Calculated properties

| formula | space group | system | functional | result | experiment |
|---|---|---|---|---|---|
| Sc2VAlO6 | R3 | - | r²SCAN | a-axis lattice constant 5.129 Å; lattice parameter c 13.58 Å | - |
| ZrSnSe4 | P2/c | sheet, 1 layer | vdW-DF2 | electron affinity (EA) 6.03 eV | - |
| CrPdP | - | film with its surfaces parallel to the (10$\bar{1}$0) planes, thickness t ≈ 11 Å | rev-vdW-DF2 | magnetic moment 1.04 μB/atom | - |
| K$_{2}$NiF$_{6}$ | No. 225 | - | GGA-PBEsol | heat of formation -2.24 eV atom⁻¹ | formation enthalpy = -2.261 eV per atom (at 298 K, by solution calorimetry) |